Al₂Sn (Immm), pressure: 4 GPa by DFT-PBE -> density of states within about 0.2 eV of the Fermi level 0.431 states/eV per atom, mean Fermi velocity 14.45 10⁵ m/s
SSe₂V₂ (P3̄m1), pressure: 0.5 GPa by DFT (LDA) -> density of states within about 0.2 eV of the Fermi level 0.889 states/eV per atom, spin polarisation near the Fermi level 37.72 %, largest spin moment on one atom 1.683 μB
BiCuSe₂ (Pmmn), ε_biax = +0.8% in the (010) plane by PBE+D3(BJ) -> density of states within about 0.2 eV of the Fermi level 0.228 states/eV per atom, energy relative to the unstrained cell 0.674 meV/atom
PdTi₂Zn (P4/mmm), ε_biax = -1% in the (001) plane by DFT-PBE -> density of states within about 0.2 eV of the Fermi level 1.038 states/eV per atom, mean Fermi velocity 2.622 10⁵ m/s
CoTi₂ (Fm3̄m) by DFT-PBE -> density of states within about 0.2 eV of the Fermi level 1.004 states/eV per atom
PbTiSe3 (Amm2), on the lattice of PbTiS3 by MS2 (remark: doubtful) -> density of states within about 0.2 eV of the Fermi level 0.050 states/eV per atom
rock-salt scandium nitride (Fm3̄m) by optB88-vdW -> density of states within about 0.2 eV of the Fermi level 0.019 states/eV per atom
AuGaSeTe (P3m1), at 2 GPa by SCAN -> density of states within about 0.2 eV of the Fermi level 0.190 states/eV per atom, mean Fermi velocity 2.884 10⁵ m/s
C₃GeSn₄ (P3m1), under uniaxial strain of +0.75% in the [0001] direction by r²SCAN+rVV10 -> density of states within about 0.2 eV of the Fermi level 0.240 states/eV per atom
C40 vanadium disilicide by DFT-r2SCAN -> density of states within about 0.2 eV of the Fermi level 0.542 states/eV per atom, shear modulus (Hill average) 162.8 GPa, Young's modulus (Hill average) 379.5 GPa, elastic constant C11 400.1 GPa, elastic constant C12 56.76 GPa, elastic constant C13 79.35 GPa; vs measured: shear modulus = 147.9 GPa (single crystal, Hill average of measured single-crystal elastic constants), Young's modulus = 331 GPa, C11 = 357.8 GPa (experimental value quoted from Chu et al. 1996), C12 = 50.6 GPa (experimental value quoted from Chu et al. 1996), C13 = 68.1 GPa (experimental value quoted from Chu et al. 1996)
ReS₄Ti, two-dimensional crystal, in-plane strain: +0.75%, biaxial by PBEsol+SOC -> density of states within about 0.2 eV of the Fermi level 0.303 states/eV per atom
AgCuIn₄ (I422) by DFT-PBEsol -> density of states within about 0.2 eV of the Fermi level 0.386 states/eV per atom